Calculated properties

We ran r2SCAN+rVV10 on MoZrSe3Te (P3m1, no. 156) ((0001) plane strained biaxially by -0.5%) and found that its strain along the (0001) plane normal is 0.327 %. We ran r2SCAN meta-GGA on Gd2Si2O7 (C2/m) (+1.5% biaxial strain in the (100) plane) and found that its cell volume per atom is 13.7 Å3/atom. In experiments on unstrained Gd2Si2O7 (P-1), the volume is 12.29 Å³/atom (diffraction). When SrYAgSe3 (Cmcm) is calculated with r2SCAN+D3(BJ)-ATM, the effective mass of electrons is 0.70 m_e. We ran EAM (force field) on Co9Ti2Ta (P-3m1, no. 164) and found that its Voigt–Reuss–Hill shear modulus is 63.64 GPa, its polycrystalline Young's modulus (Hill) is 169.9 GPa, its maximum phonon frequency at Γ (simulation cell) is 334.9 1/cm, its Poisson's ratio from the Hill-averaged bulk and shear moduli is 0.335, its isotropic aggregate V_P is 5.367 km s⁻¹ and its isotropic aggregate V_S is 2.675 km s⁻¹.